{"formula": "tantalum silicide (TaSi₂)", "sg": "I4/mmm, No. 139", "xc": "DFT-PBE", "atomic volume [Å³ per atom]": 14.8, "lab value": "TaSi2 (P6422): volume 14.47 Å³/atom (diffraction)"}
{"formula": "C1 N3 Nb3 Ta1", "sg": "Pmm2, No. 25", "case": "+1% uniaxial strain along [001]", "xc": "DFT-PBE", "atomic volume [Å³ per atom]": 11.1}
{"formula": "Cd2 Se1 Te1", "sg": "P3m1, No. 156", "xc": "Stillinger-Weber (force field)", "atomic volume [Å³ per atom]": 30.7}
{"formula": "hafnium titanium aluminum nitride (Hf₂Ti₂AlN₃)", "sg": "P-3m1, No. 164", "case": "-0.75% biaxial strain in the (0001) plane", "xc": "DFT-PBEsol", "atomic volume [Å³ per atom]": 12.1}
{"formula": "titanium iridium silicide (TiIrSi₂)", "sg": "Pmn2₁, No. 31", "xc": "PET-MAD-S 1.6 (machine-learned potential)", "atomic volume [Å³ per atom]": 14.1}
{"formula": "tantalum vanadium telluride (TaVTe₈)", "sg": "P422, No. 89", "case": "+3.6% biaxial strain in the (110) plane", "xc": "DFT-PBE", "atomic volume [Å³ per atom]": 31.6}
{"formula": "C1 N3 Nb2 Ta2", "sg": "I4/mmm, No. 139", "xc": "DFT-r2SCAN", "atomic volume [Å³ per atom]": 10.8}
{"formula": "intermetallic Hf₃ZrMo₈", "sg": "R3m, No. 160", "xc": "DFT-PBEsol", "atomic volume [Å³ per atom]": 17.6}
{"formula": "indium silver lithium sulfide (InAg₃Li₄S₄)", "sg": "P-43m, No. 215", "xc": "DFT-PBE", "atomic volume [Å³ per atom]": 19.7}
{"formula": "L10 PdZn", "sg": "P4/mmm, No. 123", "case": "+0.8% uniaxial strain along [001]", "xc": "rVV10", "atomic volume [Å³ per atom]": 14.8, "lab value": "unstrained PdZn (P4/mmm): volume 14.06 Å³/atom (diffraction)"}
{"formula": "Ge1 O8 Ti1 Zr2", "sg": "I-4, No. 82", "xc": "SevenNet-0 (machine-learned potential)", "atomic volume [Å³ per atom]": 11.0}
{"formula": "BaMgSTe", "sg": "R3m", "xc": "SevenNet-l3i5+D3(BJ) (machine-learned potential)", "atomic volume [Å³ per atom]": 28.1}
{"formula": "ZrO2", "sg": "P42/nmc", "case": "+2% biaxial strain in the (110) plane", "xc": "PET-OMAD-S (machine-learned potential)", "atomic volume [Å³ per atom]": 11.4, "lab value": "unstrained ZrO2 (P42/nmc): volume 11.13 Å³/atom (diffraction)"}
{"formula": "intermetallic TiMoCo₆", "sg": "P-6m2, No. 187", "case": "+2.4% biaxial strain in the (0001) plane", "xc": "MACE-MPA-0 (machine-learned potential)", "atomic volume [Å³ per atom]": 12.0}
{"formula": "Ge3 Sn1 Te4", "sg": "Cm, No. 8", "case": "-1.5% biaxial strain in the (001) plane", "xc": "DFT-r2SCAN", "atomic volume [Å³ per atom]": 28.8}
{"formula": "WMo3S8", "sg": "Imm2", "case": "-1.5% uniaxial strain along [100]", "xc": "PBE+D3(BJ)", "atomic volume [Å³ per atom]": 17.1}